{"formula": "HfGe", "sg": "P63/mmc", "xc": "DFT (r2SCAN)", "V/N [A^3/atom]": 20}
{"formula": "PdPtSe4", "sg": "C2/m", "xc": "r²SCAN+rVV10", "V/N [A^3/atom]": 20}
{"formula": "Ba4PdAu", "sg": "C2/c", "xc": "r²SCAN+rVV10", "V/N [A^3/atom]": 46}
{"formula": "Ru2AlGe", "sg": "P4/mmm", "xc": "DFT (r2SCAN)", "V/N [A^3/atom]": 13}
{"formula": "TaMoGa", "sg": "I4mm", "xc": "DFT (r2SCAN)", "V/N [A^3/atom]": 16}
{"formula": "Ba3Sc2(PO4)4", "sg": "P21/c", "xc": "DFT (r2SCAN)", "V/N [A^3/atom]": 14}
{"formula": "Ru2FeGa", "sg": "P4/mmm", "xc": "DFT (r2SCAN)", "V/N [A^3/atom]": 13}
{"formula": "Ca2Sc4P3O2", "sg": "I4/mmm", "xc": "DFT (r2SCAN)", "V/N [A^3/atom]": 18}
{"formula": "Ba4MnTa3O12", "sg": "Im-3m", "xc": "r²SCAN+U", "V/N [A^3/atom]": 14}
{"formula": "K2Cu2Cl5", "sg": "Ima2", "xc": "r²SCAN+U+rVV10", "V/N [A^3/atom]": 24}
{"formula": "HgGa2O4", "sg": "Fd-3m", "xc": "DFT (r2SCAN)", "V/N [A^3/atom]": 12}
{"formula": "C18H18O2", "sg": "P-1", "xc": "r²SCAN+rVV10", "V/N [A^3/atom]": 9, "measured": "volume = 9.13 Å³/atom (173 K, diffraction)"}
{"formula": "K2SrCeSe4", "sg": "P2/m", "xc": "r²SCAN+rVV10", "V/N [A^3/atom]": 31}
{"formula": "yttrium (Y)", "sg": "Fmm2", "xc": "DFT (r2SCAN)", "V/N [A^3/atom]": 34, "measured": "Y (P63/mmc): volume = 33.01 Å³/atom (diffraction)"}
{"formula": "La2Mg15Zn2", "sg": "R-3m", "xc": "DFT (r2SCAN)", "V/N [A^3/atom]": 24}
{"formula": "BaCo2P4", "sg": "I4/mmm", "xc": "DFT (r2SCAN)", "V/N [A^3/atom]": 17}